diiron silicide in I4/mmm, #139, (001)-oriented surface, 4.4 Å film by WC → E_vac − EF 4.62 eV
lanthanum rhodium arsenide LaRh2As2 in P4/nmm, #129, (100)-oriented surface, 4.3 Å film by r²SCAN → E_vac − EF 4.03 eV
AlBNSb in R3m, #160, (11-20)-oriented surface, 10.2 Å film by GGA-PBEsol → E_vac − EF 4.15 eV
4H-niobium diselenide, two-dimensional (2D) nanosheet, 3 layers by PBE+D3(BJ) → E_vac − EF 5.56 eV; vs experiment: NbSe2 (P63/mmc): work function 5.9 eV
hcp Y in P63/mmc, (10-10) surface, 12.5 Å film by DFT-LDA → E_vac − EF 3.41 eV; vs experiment: Y (hcp, P63/mmc): work function 3.1 eV (polycrystal)
WSSe, sulfur-site chlorine in a sheet, 1 in 12 by GGA-PBE (remark: doubtful) → E_vac − EF 3.62 eV
cobalt nickel silicide CoNiSi2 in P2_1, #4, (100)-oriented surface, 8.9 Å film by GGA-PBE → E_vac − EF 4.93 eV
WRh3 in P63/mmc, (0001) surface, 8.7 Å film by GGA-PBEsol → E_vac − EF 5.35 eV